Relaxed structures from a DFT study of Cr on Zr's site in ZrO2 (Pca21)

They can include metastable forms and reference structures, such as a clean host or a free molecule. Learned potentials proposed many of the starting structures, and made any amorphous part.

A periodic cell (CrO64Zr31, charge -2, net moment 4 μB), relaxed in DD-RSH-CAM:
96
Lattice="10.5722 0 0 5.2861 -10.1442 0 5.2861 0 -10.1948" pbc="T T T"
Zr 16.001 -8.955 -10.192
Zr 13.355 -6.282 -10.185
Zr 18.698 -6.296 -10.177
Zr 10.721 -3.872 -10.181
Zr 16.03 -3.892 -10.172
Zr 13.378 -1.18 -10.191
Cr 10.801 -8.835 -10.055
O 14.658 -9.99 -8.929
O 19.908 -9.962 -8.949
O 12.034 -5.225 -8.904
O 17.313 -5.232 -8.896
O 9.383 -4.892 -8.909
O 14.677 -4.91 -8.9
O 12 -0.168 -8.938
O 6.729 -0.132 -8.911
O 16.591 -7.928 -8.405
O 8.654 -7.266 -8.364
O 13.957 -7.298 -8.413
O 6.015 -2.832 -8.408
O 11.305 -2.848 -8.41
O 8.651 -2.217 -8.394
O 13.949 -2.221 -8.4
O 11.35 -7.875 -8.077
Zr 18.357 -8.969 -7.682
Zr 10.396 -1.19 -7.657
Zr 5.123 -1.13 -7.696
Zr 13.035 -8.941 -7.619
Zr 15.703 -6.265 -7.636
Zr 10.395 -6.242 -7.584
Zr 7.759 -3.871 -7.633
Zr 13.059 -3.876 -7.629
O 9.133 -9.969 -6.383
O 14.419 -9.995 -6.38
O 6.448 -5.22 -6.357
O 14.393 -4.913 -6.356
O 6.478 -0.17 -6.36
O 11.775 -0.161 -6.408
O 11.756 -5.215 -6.337
O 9.09 -4.905 -6.341
O 7.218 -7.923 -5.872
O 15.144 -7.291 -5.865
O 7.204 -2.852 -5.851
O 12.494 -2.844 -5.852
O 4.565 -2.214 -5.868
O 9.858 -2.225 -5.873
O 9.859 -7.258 -5.766
O 12.556 -7.973 -5.718
Zr 16.04 -8.966 -5.116
Zr 10.756 -8.943 -5.085
Zr 8.085 -6.277 -5.057
Zr 13.4 -6.265 -5.052
Zr 5.447 -3.869 -5.074
Zr 10.736 -3.865 -5.055
Zr 8.105 -1.194 -5.092
Zr 13.4 -1.183 -5.102
O 14.699 -9.991 -3.853
O 12.041 -0.13 -3.876
O 9.404 -10.001 -3.831
O 6.78 -5.203 -3.811
O 12.052 -5.227 -3.8
O 9.417 -4.929 -3.801
O 14.7 -4.936 -3.8
O 6.759 -0.171 -3.812
O 8.671 -2.263 -3.362
O 6.013 -7.918 -3.34
O 11.278 -7.943 -3.274
O 8.642 -7.297 -3.276
O 13.94 -7.296 -3.283
O 11.304 -2.85 -3.292
O 6.011 -2.841 -3.305
O 3.37 -2.231 -3.322
Zr 7.72 -8.971 -2.505
Zr 13.055 -8.97 -2.531
Zr 5.111 -6.319 -2.466
Zr 10.402 -6.281 -2.524
Zr 7.775 -3.874 -2.533
Zr 13.054 -3.876 -2.514
Zr 5.12 -1.184 -2.538
Zr 10.415 -1.165 -2.502
O 1.313 -0.316 -1.359
O 8.991 -0.001 -1.391
O 9.129 -9.955 -1.268
O 6.453 -5.215 -1.256
O 11.747 -5.248 -1.262
O 3.821 -4.899 -1.257
O 9.092 -4.928 -1.26
O 6.421 -0.151 -1.271
O 7.179 -7.905 -0.773
O 4.51 -7.272 -0.753
O 7.184 -2.841 -0.771
O 9.847 -2.258 -0.756
O 4.539 -2.215 -0.768
O 12.48 -7.947 -0.742
O 9.84 -7.281 -0.741
O 1.933 -2.902 -0.719
Zr 2.763 -1.159 -0.012

A periodic cell (CrO64Zr31, charge -3, net moment 1 μB), relaxed in DD-RSH-CAM with forces of up to 0.17 eV/Å left:
96
Lattice="10.5722 0 0 5.2861 -10.1442 0 5.2861 0 -10.1948" pbc="T T T"
Zr 13.363 -6.285 -10.178
Zr 18.704 -6.294 -10.171
Zr 10.718 -3.859 -10.193
Zr 16.041 -3.874 -10.169
Cr 10.835 -8.87 -10.062
O 12.003 -0.166 -8.953
O 14.645 -9.981 -8.938
O 19.917 -9.974 -8.936
O 12.056 -5.215 -8.918
O 17.344 -5.22 -8.887
O 9.417 -4.905 -8.903
O 14.699 -4.914 -8.9
O 6.735 -0.161 -8.914
O 8.652 -2.225 -8.458
O 16.59 -7.932 -8.401
O 8.653 -7.277 -8.364
O 13.967 -7.297 -8.407
O 6.02 -2.834 -8.401
O 11.327 -2.841 -8.441
O 13.959 -2.23 -8.4
O 11.368 -7.866 -8.209
Zr 18.357 -8.982 -7.69
Zr 10.39 -1.204 -7.688
Zr 5.131 -1.128 -7.69
Zr 13.031 -8.953 -7.625
Zr 10.402 -6.264 -7.604
Zr 15.712 -6.266 -7.628
Zr 13.069 -3.882 -7.64
Zr 7.779 -3.843 -7.602
O 9.117 -9.982 -6.381
O 14.457 -9.996 -6.381
O 11.75 -5.225 -6.355
O 14.392 -4.914 -6.36
O 11.779 -0.2 -6.419
O 6.461 -0.119 -6.396
O 6.445 -5.231 -6.349
O 9.075 -4.961 -6.35
O 9.831 -2.343 -6.012
O 7.201 -7.943 -5.879
O 15.135 -7.291 -5.854
O 12.499 -2.861 -5.863
O 4.562 -2.207 -5.863
O 12.535 -7.95 -5.764
O 9.854 -7.294 -5.803
O 7.202 -2.858 -5.848
Zr 10.749 -8.966 -5.082
Zr 16.019 -9.003 -5.125
Zr 8.071 -6.297 -5.068
Zr 13.405 -6.271 -5.055
Zr 5.456 -3.859 -5.077
Zr 10.742 -3.882 -5.07
Zr 13.38 -1.19 -5.111
Zr 8.207 -1.202 -5.021
O 12.011 -0.122 -3.887
O 9.37 -9.991 -3.84
O 14.59 -9.798 -3.779
O 6.777 -5.206 -3.821
O 12.036 -5.239 -3.812
O 9.405 -4.919 -3.809
O 14.692 -4.912 -3.801
O 6.713 -0.176 -3.816
O 6.011 -7.894 -3.35
O 11.274 -7.931 -3.287
O 8.649 -7.289 -3.29
O 13.903 -7.234 -3.25
O 11.315 -2.862 -3.331
O 6.005 -2.846 -3.304
O 3.363 -2.217 -3.324
O 8.66 -2.246 -3.307
Zr 5.12 -1.172 -2.563
Zr 10.382 -1.138 -2.567
Zr 7.696 -8.96 -2.513
Zr 13.042 -8.971 -2.536
Zr 5.097 -6.32 -2.464
Zr 10.401 -6.271 -2.534
Zr 7.762 -3.894 -2.527
Zr 13.044 -3.878 -2.535
O 14.272 -10.136 -1.366
O 1.294 -0.266 -1.362
O 9.127 -9.946 -1.285
O 6.446 -5.199 -1.266
O 11.743 -5.237 -1.267
O 9.085 -4.935 -1.265
O 6.417 -0.14 -1.282
O 3.809 -4.885 -1.248
O 7.2 -7.881 -0.793
O 1.928 -2.882 -0.752
O 7.186 -2.841 -0.778
O 9.849 -2.269 -0.753
O 4.548 -2.203 -0.785
O 12.479 -7.937 -0.725
O 4.529 -7.256 -0.735
O 9.854 -7.277 -0.744
Zr 10.717 -8.952 -0.004
Zr 8.109 -1.192 -0.002
Zr 2.756 -1.149 -0.047

A periodic cell (CrO64Zr31, charge -3, net moment 3 μB), relaxed in DD-RSH-CAM with forces of up to 0.16 eV/Å left:
96
Lattice="10.5722 0 0 5.2861 -10.1442 0 5.2861 0 -10.1948" pbc="T T T"
Zr 13.361 -6.291 -10.179
Zr 18.698 -6.287 -10.178
Zr 16.038 -3.873 -10.169
Cr 10.789 -8.848 -10.086
O 12.003 -0.168 -8.952
O 14.652 -9.986 -8.937
O 19.91 -9.962 -8.94
O 12.053 -5.218 -8.919
O 17.338 -5.221 -8.888
O 9.41 -4.903 -8.91
O 14.693 -4.914 -8.904
O 6.73 -0.135 -8.928
O 8.652 -2.225 -8.454
O 16.591 -7.93 -8.401
O 8.656 -7.277 -8.371
O 13.969 -7.297 -8.411
O 6.02 -2.83 -8.403
O 11.324 -2.846 -8.441
O 13.959 -2.228 -8.401
O 11.381 -7.852 -8.124
Zr 18.354 -8.982 -7.69
Zr 10.393 -1.204 -7.687
Zr 5.132 -1.122 -7.696
Zr 13.036 -8.951 -7.622
Zr 10.396 -6.256 -7.592
Zr 15.71 -6.265 -7.631
Zr 13.069 -3.881 -7.643
Zr 7.778 -3.845 -7.604
O 9.122 -9.974 -6.384
O 14.458 -9.997 -6.379
O 6.446 -5.231 -6.351
O 11.755 -5.221 -6.352
O 14.395 -4.912 -6.364
O 11.781 -0.195 -6.42
O 6.463 -0.126 -6.395
O 9.073 -4.956 -6.343
O 9.837 -2.34 -6.008
O 7.205 -7.941 -5.881
O 15.14 -7.289 -5.857
O 7.204 -2.858 -5.852
O 12.502 -2.859 -5.864
O 4.566 -2.203 -5.868
O 9.853 -7.286 -5.788
O 12.55 -7.964 -5.737
Zr 10.752 -8.965 -5.082
Zr 16.019 -9 -5.124
Zr 8.07 -6.297 -5.062
Zr 13.403 -6.269 -5.056
Zr 5.459 -3.855 -5.083
Zr 10.743 -3.882 -5.069
Zr 13.385 -1.189 -5.116
Zr 8.205 -1.201 -5.022
O 12.015 -0.121 -3.895
O 9.369 -9.991 -3.841
O 14.597 -9.799 -3.777
O 6.772 -5.204 -3.821
O 12.038 -5.239 -3.811
O 9.404 -4.919 -3.804
O 14.692 -4.911 -3.808
O 6.709 -0.178 -3.811
O 6.013 -7.897 -3.348
O 11.27 -7.934 -3.28
O 8.644 -7.292 -3.284
O 13.904 -7.231 -3.255
O 11.318 -2.863 -3.33
O 6.006 -2.848 -3.303
O 8.663 -2.251 -3.31
O 3.365 -2.216 -3.327
Zr 5.123 -1.17 -2.561
Zr 10.384 -1.143 -2.572
Zr 7.701 -8.971 -2.513
Zr 13.041 -8.968 -2.541
Zr 5.095 -6.317 -2.478
Zr 10.399 -6.274 -2.53
Zr 7.762 -3.895 -2.526
Zr 13.042 -3.872 -2.535
O 1.33 -0.311 -1.389
O 8.98 0 -1.371
O 9.139 -9.942 -1.284
O 6.444 -5.21 -1.267
O 11.741 -5.238 -1.267
O 3.812 -4.884 -1.256
O 9.083 -4.937 -1.262
O 6.42 -0.141 -1.279
O 7.186 -7.899 -0.782
O 4.51 -7.266 -0.758
O 7.184 -2.845 -0.776
O 9.849 -2.265 -0.753
O 4.546 -2.204 -0.784
O 12.477 -7.936 -0.726
O 9.849 -7.279 -0.743
O 1.933 -2.894 -0.74
Zr 10.716 -8.954 -0.002
Zr 5.43 -3.864 -0.001
Zr 8.104 -1.194 -0.003
Zr 2.761 -1.145 -0.046

A periodic cell (CrO64Zr31, charge -4), relaxed in DD-RSH-CAM with forces of up to 0.11 eV/Å left:
96
Lattice="10.5722 0 0 5.2861 -10.1442 0 5.2861 0 -10.1948" pbc="T T T"
Zr 18.699 -6.278 -10.179
Zr 10.713 -3.862 -10.182
Zr 16.028 -3.873 -10.159
Zr 8.08 -1.152 -10.169
Zr 13.405 -1.163 -10.167
O 14.66 -9.998 -8.929
O 17.299 -5.25 -8.893
O 12.025 -5.243 -8.912
O 9.378 -4.909 -8.918
O 14.675 -4.93 -8.907
O 11.965 -0.192 -8.938
O 19.811 -10.046 -8.85
O 6.8 -0.296 -8.768
O 16.583 -7.95 -8.39
O 13.948 -7.317 -8.428
O 6 -2.878 -8.373
O 11.307 -2.868 -8.391
O 8.693 -2.269 -8.375
O 13.953 -2.283 -8.412
O 8.628 -7.258 -8.34
O 11.341 -7.904 -8.028
Zr 18.367 -8.995 -7.688
Zr 10.394 -1.195 -7.656
Zr 5.133 -1.117 -7.694
Zr 12.978 -8.965 -7.639
Zr 10.396 -6.281 -7.601
Zr 15.695 -6.283 -7.647
Zr 7.754 -3.891 -7.627
Zr 13.058 -3.899 -7.638
O 14.415 -10.006 -6.395
O 6.445 -5.234 -6.358
O 14.397 -4.926 -6.374
O 11.778 -0.164 -6.416
O 9.129 -9.959 -6.343
O 11.756 -5.226 -6.336
O 9.09 -4.909 -6.345
O 6.46 -0.173 -6.299
O 15.142 -7.297 -5.863
O 12.513 -2.855 -5.856
O 4.573 -2.224 -5.863
O 7.207 -7.929 -5.83
O 9.863 -7.254 -5.768
O 7.218 -2.858 -5.845
O 9.87 -2.212 -5.849
O 12.558 -7.984 -5.682
Zr 16.025 -8.983 -5.124
Zr 10.746 -8.94 -5.061
Zr 8.095 -6.28 -5.055
Zr 13.381 -6.258 -5.066
Zr 5.449 -3.872 -5.084
Zr 8.1 -1.174 -5.076
Zr 13.41 -1.193 -5.088
Zr 10.75 -3.849 -5.04
O 14.631 -9.946 -3.892
O 12.028 -0.165 -3.909
O 9.426 -10.038 -3.837
O 6.782 -5.185 -3.822
O 12.027 -5.241 -3.799
O 9.406 -4.897 -3.8
O 14.671 -4.889 -3.828
O 6.756 -0.166 -3.787
O 5.934 -7.938 -3.279
O 8.656 -7.28 -3.314
O 13.895 -7.221 -3.288
O 11.348 -2.852 -3.318
O 6.011 -2.833 -3.309
O 3.38 -2.215 -3.292
O 8.659 -2.223 -3.332
O 11.27 -7.945 -3.244
Zr 7.686 -8.996 -2.494
Zr 13.082 -8.932 -2.533
Zr 5.088 -6.273 -2.467
Zr 10.385 -6.273 -2.529
Zr 13.028 -3.856 -2.521
Zr 7.772 -3.845 -2.533
Zr 5.144 -1.163 -2.527
Zr 10.434 -1.068 -2.47
O 14.309 -10.042 -1.34
O 9.197 -9.931 -1.255
Cr 5.45 -8.873 -1.317
O 6.44 -5.165 -1.268
O 11.742 -5.24 -1.261
O 9.086 -4.913 -1.268
O 3.815 -4.838 -1.253
O 1.406 -0.345 -1.254
O 6.472 -0.153 -1.265
O 7.18 -7.8 -0.881
O 4.474 -7.201 -0.785
O 7.192 -2.83 -0.757
O 12.481 -7.938 -0.724
O 9.858 -7.262 -0.732
O 1.939 -2.915 -0.685
O 4.562 -2.193 -0.747
O 9.855 -2.224 -0.72
Zr 10.722 -8.964 -0.011
Zr 8.062 -6.287 -0.001

A periodic cell (CrO64Zr31, charge -4, net moment 2 μB), relaxed in DD-RSH-CAM:
96
Lattice="10.5722 0 0 5.2861 -10.1442 0 5.2861 0 -10.1948" pbc="T T T"
Zr 13.364 -6.285 -10.182
Zr 10.727 -3.874 -10.191
Zr 16.033 -3.881 -10.171
Zr 8.087 -1.158 -10.172
Zr 13.415 -1.167 -10.184
O 14.667 -9.989 -8.912
O 19.86 -10.03 -8.874
O 12.035 -5.23 -8.918
O 17.317 -5.248 -8.907
O 9.386 -4.913 -8.929
O 14.686 -4.93 -8.911
O 11.984 -0.188 -8.945
O 6.795 -0.273 -8.776
O 16.584 -7.943 -8.411
O 8.647 -7.273 -8.392
O 13.949 -7.301 -8.409
O 6.001 -2.874 -8.386
O 11.298 -2.864 -8.401
O 8.684 -2.263 -8.377
O 13.951 -2.264 -8.417
O 11.344 -7.895 -8.11
Zr 18.363 -8.986 -7.697
Zr 5.131 -1.127 -7.688
Zr 12.99 -8.96 -7.638
Zr 10.396 -6.285 -7.612
Zr 15.699 -6.285 -7.647
Zr 7.756 -3.896 -7.634
Zr 13.055 -3.879 -7.639
Zr 10.396 -1.193 -7.646
O 9.119 -9.959 -6.352
O 14.401 -10.011 -6.386
O 6.436 -5.22 -6.364
O 9.083 -4.918 -6.353
O 14.389 -4.91 -6.376
O 11.772 -0.157 -6.412
O 11.762 -5.238 -6.346
O 6.453 -0.162 -6.311
O 7.215 -7.917 -5.911
O 15.118 -7.29 -5.881
O 7.203 -2.847 -5.857
O 12.502 -2.838 -5.877
O 4.562 -2.216 -5.872
O 9.857 -7.266 -5.792
O 9.858 -2.214 -5.848
O 12.536 -7.974 -5.713
Zr 10.728 -8.95 -5.066
Zr 16.036 -8.952 -5.104
Zr 13.378 -6.264 -5.081
Zr 5.444 -3.856 -5.097
Zr 10.746 -3.866 -5.059
Zr 8.092 -1.175 -5.086
Zr 13.384 -1.173 -5.082
Zr 8.074 -6.293 -5.05
O 14.613 -9.926 -3.861
O 11.988 -0.168 -3.886
O 9.403 -10.019 -3.836
O 12.017 -5.269 -3.804
O 6.764 -5.159 -3.826
O 9.39 -4.88 -3.809
O 14.673 -4.907 -3.836
O 6.736 -0.168 -3.802
O 6.017 -7.804 -3.458
O 11.274 -7.955 -3.251
O 13.923 -7.26 -3.286
O 8.666 -7.245 -3.323
O 11.328 -2.882 -3.344
O 6.001 -2.83 -3.308
O 3.367 -2.223 -3.309
O 8.639 -2.212 -3.34
Zr 13.063 -8.959 -2.553
Zr 7.698 -8.976 -2.481
Zr 10.376 -6.272 -2.542
Zr 5.115 -6.243 -2.537
Zr 13.016 -3.861 -2.527
Zr 7.781 -3.847 -2.538
Zr 5.115 -1.167 -2.533
Zr 10.431 -1.128 -2.512
O 14.368 -9.975 -1.277
O 6.461 -5.201 -1.278
O 11.748 -5.245 -1.268
O 3.83 -4.864 -1.281
O 9.098 -4.914 -1.268
O 6.5 -0.171 -1.282
O 9.212 -9.949 -1.225
O 1.342 -0.362 -1.185
O 7.183 -7.877 -0.752
O 4.517 -7.203 -0.809
O 7.194 -2.843 -0.757
O 4.558 -2.219 -0.759
O 12.486 -7.94 -0.742
O 9.852 -7.271 -0.735
O 1.936 -2.918 -0.708
O 9.838 -2.237 -0.731
Cr 5.457 -8.936 -0.524
Zr 10.734 -8.972 -0.015
Zr 13.419 -6.278 -0.01

A periodic cell (CrO64Zr31, charge -4, net moment 2 μB), relaxed in DD-RSH-CAM:
96
Lattice="10.5722 0 0 5.2861 -10.1442 0 5.2861 0 -10.1948" pbc="T T T"
Zr 16.002 -8.95 -10.176
Zr 13.392 -6.296 -10.158
Zr 18.714 -6.305 -10.166
Zr 10.705 -3.866 -10.161
Zr 16.036 -3.873 -10.166
Zr 13.363 -1.157 -10.179
Cr 11.086 -8.915 -10.028
O 14.66 -10.019 -8.896
O 19.813 -10.02 -8.875
O 12.036 -5.219 -8.923
O 17.324 -5.242 -8.9
O 9.397 -4.922 -8.893
O 14.686 -4.881 -8.885
O 6.645 -0.316 -8.855
O 11.959 -0.182 -8.927
O 16.587 -7.941 -8.374
O 8.627 -7.266 -8.354
O 13.975 -7.228 -8.372
O 5.994 -2.896 -8.379
O 11.302 -2.869 -8.382
O 8.661 -2.26 -8.399
O 13.933 -2.261 -8.4
O 11.289 -7.889 -8.302
Zr 13.017 -8.978 -7.693
Zr 18.36 -8.99 -7.679
Zr 5.094 -1.159 -7.678
Zr 10.409 -6.273 -7.609
Zr 15.704 -6.261 -7.632
Zr 7.746 -3.87 -7.618
Zr 13.062 -3.903 -7.628
Zr 10.379 -1.215 -7.646
O 14.433 -10.019 -6.37
O 11.74 -5.224 -6.355
O 11.789 -0.19 -6.403
O 9.136 -9.978 -6.348
O 6.441 -5.226 -6.329
O 9.087 -4.915 -6.337
O 14.386 -4.923 -6.325
O 6.461 -0.161 -6.344
O 7.226 -7.944 -5.873
O 15.14 -7.317 -5.872
O 12.48 -2.859 -5.866
O 4.564 -2.241 -5.88
O 9.848 -2.245 -5.859
O 12.482 -7.908 -5.787
O 9.856 -7.285 -5.831
O 7.206 -2.843 -5.844
Zr 16.035 -8.99 -5.147
Zr 10.759 -8.946 -5.073
Zr 8.092 -6.284 -5.071
Zr 10.737 -3.88 -5.066
Zr 8.091 -1.177 -5.083
Zr 13.406 -1.22 -5.11
Zr 13.427 -6.303 -5.041
Zr 5.437 -3.874 -5.012
O 12.032 -0.202 -3.855
O 9.371 -10.011 -3.812
O 14.718 -10.003 -3.849
O 6.841 -5.186 -3.807
O 12.079 -5.228 -3.807
O 14.765 -5.014 -3.769
O 9.447 -4.928 -3.802
O 6.778 -0.115 -3.831
O 6.031 -7.93 -3.438
O 8.706 -7.314 -3.355
O 3.396 -2.36 -3.44
O 11.288 -7.92 -3.269
O 13.957 -7.336 -3.28
O 11.292 -2.855 -3.296
O 6.012 -2.821 -3.298
O 8.668 -2.233 -3.337
Zr 7.745 -8.967 -2.575
Zr 13.052 -8.98 -2.515
Zr 10.401 -6.27 -2.514
Zr 13.05 -3.895 -2.507
Zr 7.755 -3.841 -2.509
Zr 5.02 -1.188 -2.457
Zr 10.42 -1.162 -2.497
Zr 5.195 -6.395 -2.404
O 8.982 -0.007 -1.393
O 11.748 -5.231 -1.264
O 6.405 -5.105 -1.281
O 9.083 -4.906 -1.256
O 1.201 -0.083 -1.301
O 6.431 -0.142 -1.253
O 9.156 -9.748 -1.189
O 3.798 -4.875 -1.222
O 7.166 -7.625 -1.093
O 1.882 -2.836 -0.777
O 12.48 -7.939 -0.735
O 4.529 -7.27 -0.743
O 9.885 -7.212 -0.697
O 7.173 -2.816 -0.743
O 4.531 -2.179 -0.71
O 9.843 -2.241 -0.745
Zr 2.786 -1.099 -0.039

A periodic cell (CrO64Zr31, charge -3, net moment 3 μB), relaxed in DD-RSH-CAM:
96
Lattice="10.5722 0 0 5.2861 -10.1442 0 5.2861 0 -10.1948" pbc="T T T"
Zr 13.358 -6.276 -10.188
Zr 18.697 -6.292 -10.183
Zr 10.722 -3.879 -10.187
Zr 16.04 -3.879 -10.174
Cr 10.802 -8.829 -10.052
O 19.907 -9.958 -8.962
O 14.66 -9.987 -8.931
O 12.028 -5.235 -8.891
O 17.315 -5.235 -8.878
O 9.383 -4.892 -8.913
O 14.674 -4.908 -8.907
O 11.999 -0.174 -8.936
O 6.728 -0.125 -8.904
O 16.588 -7.927 -8.402
O 8.656 -7.265 -8.362
O 13.954 -7.295 -8.412
O 11.3 -2.854 -8.417
O 6.013 -2.834 -8.399
O 8.646 -2.208 -8.385
O 13.95 -2.218 -8.411
O 11.344 -7.879 -8.065
Zr 18.352 -8.966 -7.685
Zr 10.397 -1.191 -7.656
Zr 5.123 -1.123 -7.702
Zr 13.037 -8.934 -7.617
Zr 15.705 -6.251 -7.637
Zr 10.395 -6.238 -7.581
Zr 7.756 -3.868 -7.622
Zr 13.059 -3.87 -7.637
O 9.136 -9.966 -6.392
O 14.429 -9.985 -6.384
O 14.395 -4.909 -6.363
O 6.485 -0.174 -6.355
O 11.782 -0.166 -6.403
O 6.464 -5.25 -6.33
O 11.759 -5.215 -6.328
O 9.096 -4.91 -6.341
O 7.221 -7.93 -5.874
O 15.142 -7.289 -5.872
O 12.491 -2.838 -5.87
O 4.561 -2.211 -5.877
O 9.854 -2.228 -5.881
O 9.858 -7.258 -5.758
O 7.204 -2.858 -5.847
O 12.557 -7.971 -5.717
Zr 16.041 -8.96 -5.119
Zr 10.756 -8.944 -5.082
Zr 13.398 -6.255 -5.057
Zr 5.451 -3.862 -5.077
Zr 8.105 -1.184 -5.1
Zr 13.4 -1.18 -5.104
Zr 8.079 -6.277 -5.049
Zr 10.742 -3.861 -5.049
O 14.684 -9.977 -3.866
O 12.038 -0.128 -3.881
O 9.4 -10.002 -3.842
O 12.032 -5.26 -3.782
O 6.776 -5.204 -3.795
O 9.408 -4.924 -3.805
O 14.694 -4.938 -3.814
O 6.751 -0.179 -3.805
O 8.66 -2.255 -3.373
O 11.274 -7.955 -3.27
O 6.007 -7.913 -3.342
O 8.639 -7.292 -3.262
O 13.938 -7.292 -3.287
O 6.006 -2.851 -3.303
O 11.301 -2.851 -3.301
O 3.365 -2.22 -3.32
Zr 7.709 -8.977 -2.491
Zr 13.055 -8.966 -2.535
Zr 5.11 -6.308 -2.473
Zr 10.404 -6.276 -2.525
Zr 7.776 -3.862 -2.532
Zr 13.043 -3.876 -2.518
Zr 5.114 -1.186 -2.54
Zr 10.416 -1.155 -2.515
O 14.283 -10.137 -1.396
O 1.329 -0.348 -1.351
O 9.15 -9.948 -1.272
O 3.83 -4.905 -1.261
O 9.1 -4.925 -1.266
O 6.43 -0.157 -1.265
O 11.759 -5.274 -1.235
O 6.463 -5.23 -1.245
O 7.175 -7.911 -0.763
O 4.509 -7.276 -0.76
O 7.185 -2.843 -0.77
O 9.839 -2.264 -0.777
O 4.542 -2.218 -0.765
O 12.485 -7.953 -0.739
O 9.842 -7.28 -0.737
O 1.932 -2.914 -0.718
Zr 10.719 -8.955 0
Zr 2.769 -1.161 -0.01
Zr 8.093 -1.173 -0.008

A periodic cell (CrO64Zr31, charge +1, net moment 1 μB), relaxed in HSE06 with forces of up to 0.16 eV/Å left:
96
Lattice="10.5722 0 0 5.2861 -10.1442 0 5.2861 0 -10.1948" pbc="T T T"
Zr 16.015 -8.946 -10.166
Zr 13.365 -6.254 -10.165
Zr 10.73 -3.893 -10.185
Zr 15.994 -3.875 -10.19
Zr 8.089 -1.212 -10.172
Zr 18.589 -6.247 -10.107
Cr 10.933 -9.016 -9.958
O 20.13 -9.93 -9.09
O 14.709 -9.982 -8.916
O 12.016 -5.235 -8.888
O 17.297 -5.216 -8.889
O 9.379 -4.897 -8.904
O 14.654 -4.878 -8.897
O 6.772 -0.106 -8.902
O 12.085 -0.119 -8.891
O 11.304 -7.947 -8.481
O 16.595 -7.882 -8.413
O 13.945 -7.268 -8.381
O 6.029 -2.828 -8.411
O 11.315 -2.833 -8.43
O 8.661 -2.192 -8.39
O 13.953 -2.157 -8.388
O 8.66 -7.245 -8.347
Zr 5.138 -1.168 -7.668
Zr 13.1 -8.933 -7.607
Zr 18.329 -8.895 -7.611
Zr 10.41 -6.232 -7.613
Zr 15.683 -6.235 -7.613
Zr 7.771 -3.857 -7.616
Zr 13.053 -3.845 -7.628
Zr 10.438 -1.184 -7.625
O 9.13 -9.958 -6.432
O 14.423 -9.968 -6.373
O 6.473 -5.221 -6.351
O 9.125 -4.902 -6.363
O 14.398 -4.888 -6.351
O 6.491 -0.158 -6.373
O 11.762 -5.216 -6.343
O 11.77 -0.155 -6.328
O 12.47 -7.909 -5.872
O 12.476 -2.833 -5.852
O 4.551 -2.183 -5.856
O 9.841 -2.212 -5.872
O 7.19 -7.918 -5.848
O 9.839 -7.284 -5.85
O 15.116 -7.28 -5.841
O 7.193 -2.854 -5.848
Zr 10.719 -8.963 -5.094
Zr 16.007 -8.949 -5.075
Zr 8.089 -6.252 -5.082
Zr 13.36 -6.248 -5.079
Zr 10.728 -3.857 -5.058
Zr 5.43 -3.846 -5.089
Zr 8.091 -1.182 -5.099
Zr 13.368 -1.163 -5.086
O 14.644 -9.973 -3.852
O 9.352 -9.972 -3.842
O 6.707 -5.247 -3.806
O 12.016 -5.242 -3.793
O 9.361 -4.917 -3.817
O 14.652 -4.894 -3.812
O 6.705 -0.19 -3.824
O 11.997 -0.178 -3.733
O 6 -7.917 -3.312
O 11.272 -7.93 -3.312
O 8.616 -7.284 -3.272
O 13.954 -7.29 -3.277
O 5.999 -2.863 -3.293
O 11.287 -2.873 -3.271
O 3.353 -2.231 -3.323
O 8.665 -2.243 -3.346
Zr 13.022 -8.976 -2.568
Zr 5.134 -6.238 -2.611
Zr 5.081 -1.187 -2.553
Zr 7.705 -8.926 -2.482
Zr 10.388 -6.267 -2.539
Zr 7.763 -3.876 -2.55
Zr 13.036 -3.884 -2.523
Zr 10.359 -1.165 -2.507
O 8.922 -0.014 -1.415
O 9.038 -10.023 -1.274
O 9.092 -4.918 -1.261
O 6.371 -0.146 -1.251
O 6.438 -5.288 -1.247
O 11.734 -5.244 -1.24
O 3.824 -5.068 -1.25
O 1.049 -0.039 -1.121
O 9.834 -7.305 -0.755
O 7.185 -2.874 -0.77
O 1.903 -2.849 -0.761
O 4.519 -2.271 -0.779
O 9.825 -2.242 -0.755
O 7.166 -7.94 -0.66
O 12.574 -7.928 -0.746
O 4.655 -7.63 -0.64
Zr 8.06 -1.196 -0.016
